DFT results

With DFT-r2SCAN, we obtain for ordered Mg0.5Cd0.25Hg0.25S0.5Se0.5 (space group Pmm2) (+1.5% (010) biaxial strain) a unit-cell edge length a of 4.255 Å, a unit-cell parameter b of 8.299 Å, a cell length c of 5.948 Å, a D_calc of 4.614 g/cm^3, a nearest-neighbor distance averaged over all atoms of 2.533 Å and a shortest Mg nearest-neighbour distance of 2.488 Å. Calculations on SC16 gallium monoarsenide (space group Pa-3) (+2.25% (111) biaxial strain) with DFT-r2SCAN yield a unit-cell edge length a of 7.042 Å, a D_calc of 5.507 g/cm^3, a nearest-neighbor distance averaged over all atoms of 2.424 Å, a shortest Ga nearest-neighbour distance of 2.412 Å, a first-shell Ga bond distance (max.) of 2.558 Å and a strain along the (111) plane normal of -1.077 %. Experiment gives unstrained GaAs (cubic, F-43m) a density of 5.32 g/cm³ (298 K). With DFT-r2SCAN, we obtain for Tl2ZrF6 (space group P-3m1) (+3% (0001) biaxial strain) a unit-cell edge length a of 6.303 Å, a D_calc of 6.340 g/cm^3, a nearest-neighbor distance averaged over all atoms of 2.191 Å, a shortest F nearest-neighbour distance of 2.022 Å, a first-shell F bond distance (max.) of 2.022 Å and a strain along the (0001) plane normal of -2.769 %. Calculations on Bi2SeTe2 (space group C2/m) with r2SCAN+D3(BJ) yield a unit-cell edge length a of 7.452 Å, a unit-cell parameter b of 4.301 Å, a cell length c of 10.59 Å, a D_calc of 7.571 g/cm^3, a nearest-neighbor distance averaged over all atoms of 3.050 Å and a Bi–neighbour distance averaged over the 6 closest atoms of 3.068 Å. When Bi2SeTe2 (kawazulite, R-3m) is measured, the density is 8.08 g/cm³ (calculated from X-ray cell). With DFT-r2SCAN, we obtain for Fe5Ir (space group Cmmm) a unit-cell edge length a of 4.120 Å, a unit-cell parameter b of 8.765 Å, a cell length c of 4.106 Å, a D_calc of 10.56 g/cm^3 and a nearest-neighbor distance averaged over all atoms of 2.506 Å. With DFT-PBEsol, we obtain for ReAlSi (space group P4/nmm) a unit-cell edge length a of 3.167 Å, a cell length c of 8.039 Å, a D_calc of 9.937 g/cm^3 and a nearest-neighbor distance averaged over all atoms of 2.562 Å. With r2SCAN+D3(BJ), we obtain for zirconium trisulphide (space group P21/m) a unit-cell edge length a of 5.136 Å, a unit-cell parameter b of 3.634 Å, a cell length c of 8.992 Å, a D_calc of 3.738 g/cm^3, a nearest-neighbor distance averaged over all atoms of 2.336 Å and a cell angle beta (conventional cell) of 97.24 degrees. As measured, it has a = 5.134, b = 3.636, c = 9.003 Å (powder XRD, on the paper's own axes) and a density of 3.66 g/cm³ (monoclinic, 298 K). Calculations on ordered Cs0.5Rb0.5AlS2 (space group C2) (-2% axial strain in the [010] direction) with DFT-r2SCAN yield a unit-cell edge length a of 7.543 Å, a unit-cell parameter b of 11.87 Å, a cell length c of 5.773 Å, a D_calc of 2.792 g/cm^3, a nearest-neighbor distance averaged over all atoms of 2.582 Å and a shortest Rb nearest-neighbour distance of 3.570 Å.